DFT results

| Crystal | Symmetry | System | Functional | Remark | Result | experimental value |
|---|---|---|---|---|---|---|
| orthorhombic NaB6C | Amm2 | (001) plane strained biaxially by +1% | MACE-MPA-0 (machine-learned potential) | - | volume per atom 8.2 Å³/atom | - |
| triclinic C16H11N3 | P-1 | at a pressure of 3 GPa | HSE06+D3 | doubtful | CBM effective mass 4.09 m0 | - |
| orthorhombic Na6Cs3SbAs2O12 | I222 | - | DFT-r2SCAN | - | theoretical Eg^dir 3.489 eV | - |
| tetragonal AuNb8 | I4/mmm | (001) plane strained biaxially by -2% | r2SCAN+SOC | - | theoretical band gap 0.00 eV | - |
| orthorhombic PtTa | Pmma | - | PET-OMat-S (machine-learned potential) | - | incompressibility 233 GPa | - |
| hexagonal Ga2Al2BaO7 | P6_3/m | at a pressure of 4.5 GPa | DFT-HSE06 | - | a-axis lattice constant 4.969 Å; unit-cell parameter c 13.34 Å; density 5.156 g cm⁻³; avg. NN distance rNN 1.872 Å; smallest first-neighbour distance of barium 2.750 Å; maximum distance from Ba to its first-shell neighbors 2.869 Å | - |
| trigonal PtMn3Fe2 | P-3m1 | (0001) plane strained biaxially by -3.6% | revTPSS | - | magnetization M 1.83 μB per atom | - |
| monoclinic Hg2MgS3 | Cc | - | revTPSS | - | harmonic average of the effective mass of holes over crystal directions 0.302 m0 | - |
| CsNa2VSe4 | I-42m | - | AM05 | - | G_Hill 7.22 GPa; modulus of elasticity (Hill average) 19.12 GPa; C11 36.00 GPa; C12 15.74 GPa; C13 10.58 GPa | - |
| In2AlBN4 | P-6m2 | - | DFT-r2SCAN | - | DOS within ~0.2 eV of EF 0.024 states/eV per atom | - |
| monoclinic Sn2CuAu7Ag | Cm | -2.25% [100] uniaxial strain | DFT-r2SCAN | - | a-axis lattice constant 14.30 Å; unit-cell parameter b 4.403 Å; unit-cell parameter c 6.541 Å; density 14.41 g cm⁻³; avg. NN distance rNN 2.721 Å; smallest first-neighbour distance of silver 2.784 Å | - |
| HfTe | P4/nmm | +3.6% biaxial strain in the (001) plane | DFT (LDA) | - | DOS within ~0.2 eV of EF 0.484 states/eV per atom; Fermi velocity averaged over the Fermi surface 3.176 10⁵ m/s; total energy per atom referenced to zero strain 35.51 meV atom⁻¹; average in-plane stress (tensile positive) 6.814 GPa | - |
| triclinic iodine trichloride (ICl3) | P-1 | - | HSE06+D3 | - | theoretical band gap 2.92 eV | - |
| monoclinic Co2Mn2Hf3 | C2/m | - | DFT-r2SCAN | - | theoretical band gap 0.00 eV | - |
| alpha-oxygen | C2/m | starting from the C2/c structure | PBEsol+SOC | - | largest local magnetic moment (spin contribution) 0.804 μB; magnitude of the largest atomic orbital magnetic moment 0.001 μB | - |
| WPt4Ag3 | I4/mmm | - | EAM (force field) | - | G_Hill 42.09 GPa; modulus of elasticity (Hill average) 116.6 GPa; C11 212.3 GPa; C12 157.3 GPa; C13 150.8 GPa; C33 184.5 GPa | - |
| U | Cmcm | - | DFT-HSE06 | - | theoretical band gap 0.00 eV | band gap 0 eV (a metal, no gap) |
| Heusler SnNi2Lu | - | - | N12 | - | C44 45.01 GPa; Poisson's ratio νH in the Hill approximation 0.338; polycrystalline longitudinal elastic wave velocity vl 4.168 km s⁻¹; S-wave velocity of the polycrystalline material 2.062 km s⁻¹; θD from the mean sound velocity 274.0 K | - |
| Au2Ag3 | Immm | - | PET-OMAD-S (machine-learned potential) | - | lowest optical-branch frequency at the BZ center (negative for an imaginary mode) 54.85 cm-1 | - |
| monoclinic Al2Ga4P3As3 | Pm | +3.6% [100] uniaxial strain | DFT-r2SCAN | - | a-axis lattice constant 7.057 Å; unit-cell parameter b 3.900 Å; unit-cell parameter c 9.576 Å; density 4.099 g cm⁻³; avg. NN distance rNN 2.400 Å; smallest first-neighbour distance of arsenic 2.439 Å | - |
| rhombohedral CaBa2B6O12 | R-3 | - | DFT-HSE06 | - | volume per atom 12.7 Å³/atom | volume 12.48 Å³/atom (diffraction) |
| rhombohedral BiSc2S | R-3m | - | SCAN | - | volume per atom 21.8 Å³/atom | - |
| rhombohedral PtLa2Ba | R-3m | - | DFT-PBEsol | - | C13 10.56 GPa; C33 32.53 GPa; C44 6.60 GPa; Poisson's ratio νH in the Hill approximation 0.330; polycrystalline longitudinal elastic wave velocity vl 2.146 km s⁻¹; S-wave velocity of the polycrystalline material 1.081 km s⁻¹ | - |
| rhombohedral Cd2KBO3F2 | R32 | - | SevenNet-l3i5 (machine-learned potential) | - | formation energy from the elements -1.96 eV atom⁻¹ | - |